Calculated properties

crystal; symmetry; system; functional; result; measured
tetragonal ScCo2In; P4/mmm; neutral scandium-on-indium antisite (ScIn), 32-atom supercell; DFT (r2SCAN); electronic density of states near the Fermi level (within about 0.4 eV) 0.467 states/eV per atom; -
tetragonal Au2CuAlTe4; I-42m; tin substituting for copper (SnCu), 1 out of 4; SCAN+rVV10; electronic density of states near the Fermi level (within about 0.4 eV) 0.439 states/eV per atom; -
Co2FeAl; Fm-3m; -; HISS; "electronic density of states near the Fermi level (within about 0.4 eV) 0.371 states/eV per atom; spin polarization P close to the Fermi level -38.37 %; largest on-site spin moment 3.223 μB"; CoFe0.5Al0.5 (Pm-3m): ordered moment 2.68 μB (film, 10 nm, for Fe, 300 K, XMCD sum rules)
hexagonal RuIr3Co3; P6_3/m; -; HISS; "electronic density of states near the Fermi level (within about 0.4 eV) 0.253 states/eV per atom; spin polarization P close to the Fermi level 39.90 %; largest on-site spin moment 2.324 μB"; -